| Compound | Space group | Theory | Volume [Å³ per atom] | observed |
|---|---|---|---|---|
| AgGaSnSe4 | I-4 | r2SCAN+rVV10 | 26.7 | - |
| Bi2Ga4O9 | P21212 | r2SCAN | 13.0 | Bi2Ga4O9 (Pbam): volume = 11.52 Å³/atom (293 K, diffraction) |
| AgAl3As2Se2 | P-4m2 | HSE06 | 23.9 | - |
| Cs2TeO4 | Pnma | r2SCAN+rVV10 | 22.9 | - |
| Li2MgSi | P-43m | r2SCAN+rVV10 | 15.9 | - |
| Be35WSe36 | P3m1 | r2SCAN | 17.5 | - |
| Mg3Ag6Zn | P4mm | r2SCAN | 17.3 | - |
| Ba2P2Se6 (barium hexaselenodiphosphate(IV)) | P21/c | r2SCAN | 29.6 | volume = 28.68 Å³/atom (diffraction) |
| Ca3IrZn2 | Pnma | r2SCAN | 25.4 | - |
| Co11AuGa24 | I4/mmm | r2SCAN | 15.0 | - |
| AlF3 (aluminium trifluoride) | C2/m | r2SCAN | 11.8 | AlF3 (R-3c): volume = 10.90 Å³/atom (diffraction) |
| MgZnSe2 | I-42d | r2SCAN | 24.5 | - |